At the LDA level, HgBa₂CuO₄ (space group P4/mmm) (-3% biaxial strain in the (001) plane) (remark: without LO-TO splitting) shows a highest zone-center phonon of 707 cm-1.

According to BLYP, TiCu (space group P-6m2) (remark: without LO-TO splitting) has a highest zone-center phonon of 237 cm-1.

According to PBEsol, Bi₂O₂Se (space group I4/mmm) (-1.5% uniaxial strain along [001]) (remark: without LO-TO splitting) has a highest zone-center phonon of 432 cm-1.

At the SevenNet-l3i5 (machine-learned potential) level, a two-dimensional crystal of P (-0.8% biaxial strain in its plane) (remark: without LO-TO splitting) shows a highest zone-center phonon of 435 cm-1.

At the r²SCAN level, YPdCd (space group F-43m) (remark: without LO-TO splitting) shows a highest zone-center phonon of 147 cm-1.

According to PBEsol, Ge₅Si (space group Imm2) (+0.75% biaxial strain in the (001) plane) (remark: without LO-TO splitting) has a highest zone-center phonon of 381 cm-1.

At the AM05 level, WMo2 (space group P-3m1) (+3.6% biaxial strain in the (0001) plane) (remark: without LO-TO splitting) shows a highest zone-center phonon of 216 cm-1.

At the PBEsol level, WZ InAs (remark: without LO-TO splitting) shows a highest zone-center phonon of 210 cm-1. As measured, InAs (P63mc) has a highest zone-centre phonon of 217.2 cm⁻¹ (nanostructure, 78 K, Raman scattering).

According to PET-OMat-S+D3(BJ) (machine-learned potential), SnTi₃N₄Cl₄ (space group Cmm2) (remark: without LO-TO splitting) has a highest zone-center phonon of 783 cm-1.

At the PBEsol level, TiO₂ (space group P3₂21) (on the lattice of GeO2) (remark: without LO-TO splitting) shows a highest zone-center phonon of 890 cm-1. Experiment gives unstrained TiO2 (P42/mnm) a highest zone-centre phonon of 828 cm⁻¹ (300 K, polarised Raman).

At the BLYP level, MgCdTe₂ (space group R3m) (on the lattice of MgZnTe2) (remark: without LO-TO splitting) shows a highest zone-center phonon of 261 cm-1.

At the PET-MAD-S 1.6 (machine-learned potential) level, Cd₂SSe (space group P3m1) (remark: without LO-TO splitting) shows a highest zone-center phonon of 260 cm-1.

At the EAM (force field) level, Ni₅Pd (space group P-3m1) (remark: without LO-TO splitting) shows a highest zone-center phonon of 304 cm-1.

At the PBEsol level, SiGe (space group Pmma) (-1% biaxial strain in the (010) plane) (remark: without LO-TO splitting) shows a highest zone-center phonon of 492 cm-1. Experimentally, Si0.5Ge0.5 (diamond-type random alloy, Fd-3m) has a highest zone-centre phonon of 490 cm⁻¹ (film, 300 K, Raman scattering).

According to PET-MAD-S 1.6+D3(BJ) (machine-learned potential), InBNP (space group P3m1) (-0.8% biaxial strain in the (0001) plane) (remark: without LO-TO splitting) has a highest zone-center phonon of 903 cm-1.

At the CHGNet 0.3.0 (machine-learned potential) level, SiO2 (space group P6222) (+0.5% uniaxial strain along [0001]) (remark: without LO-TO splitting) shows a highest zone-center phonon of 1130 cm-1. As measured, unstrained SiO2 (P42/mnm) has a highest zone-centre phonon of 966.2 cm⁻¹ (Raman).

According to LDA, InGaN₂ (space group P-4m2) (+3% uniaxial strain along [001]) (remark: without LO-TO splitting) has a highest zone-center phonon of 632 cm-1.

According to MACE-MPA-0 (machine-learned potential), LuAl3O6 (space group R3) (remark: without LO-TO splitting) has a highest zone-center phonon of 713 cm-1.

At the PBEsol level, PbFCl-type BaFBr (remark: without LO-TO splitting) shows a highest zone-center phonon of 263 cm-1.

At the PBEsol level, LiRhAl₂ (space group Fm-3m) (+2% biaxial strain in the (001) plane) (remark: without LO-TO splitting) shows a highest zone-center phonon of 451 cm-1.

At the r²SCAN level, PaIr3 (space group Pm-3m) (+2.4% biaxial strain in the (001) plane) (remark: without LO-TO splitting) shows a highest zone-center phonon of 160 cm-1.

According to SevenNet-l3i5 (machine-learned potential), alpha′-Ag₃In (space group Pm-3m) (+1.5% biaxial strain in the (110) plane, other dimensions held) (remark: without LO-TO splitting) has a highest zone-center phonon of 118 cm-1.

According to PET-OMat-S+D3(BJ) (machine-learned potential), KLaO2 (space group R-3m) (+2.4% biaxial strain in the (10-10) plane) (remark: without LO-TO splitting) has a highest zone-center phonon of 405 cm-1.

At the PET-MAD-S 1.6 (machine-learned potential) level, Hg2SSe (space group P3m1) (-2.4% biaxial strain in the (0001) plane) (remark: without LO-TO splitting) shows a highest zone-center phonon of 255 cm-1.